Calculated properties

YbCl2 (Pbca) by optB88-vdW → computed Eg^dir 0.96 eV
alpha-Ta by revPBE → volume per atom 19 Å^3/atom [expt.: volume 18.06 Å³/atom (diffraction)]
zinc-blende GaSb (F-43m) by B3LYP → computed Eg^dir 0.37 eV [expt.: band gap 0.75 eV (zincblende, 300 K, direct)]
LuAu2 (I4/mmm) by BLYP → volume per atom 22 Å^3/atom
CsSc(SeO3)2 (Pnma) by rev-vdW-DF2 → lattice constant a 17.562 Å, cell length b 5.658 Å, lattice parameter c 6.901 Å [expt.: a = 17.48, b = 5.604, c = 6.992 Å (298 K, diffraction, on the paper's own axes)]
L12 CoPt3 by r2SCANh → volume per atom 15 Å^3/atom [expt.: volume 14.06 Å³/atom (diffraction)]
KAg2SbS3 (P-1) by rVV10 → enthalpy of formation -0.5 eV atom⁻¹
fluorite-type AuIn2 by r²SCAN → isotropic shear modulus 21.6 GPa, effective isotropic Young modulus Y 58.7 GPa, orientation-averaged Poisson's ratio 0.355, elastic stiffness constant C11 91.4 GPa, elastic stiffness constant C12 55.5 GPa, elastic stiffness constant C13 55.5 GPa